DFT results

PBE gives CaO a shear modulus (Hill average) of 78.47 GPa, a Young's modulus (Hill average) of 190.1 GPa, an elastic constant C11 of 213.9 GPa, an elastic constant C12 of 57.72 GPa and an elastic constant C44 of 78.73 GPa. As measured, it has a shear modulus of 81.2 GPa (lime, 298 K), a Young's modulus of 181 GPa (polycrystal, 273 K), a C11 of 226.2 GPa (298 K, quoted from Dragoo and Spain), a C12 of 60 GPa (lime, single crystal, 298 K) and a C44 of 81 GPa (NaCl type, single crystal, 298 K, adiabatic).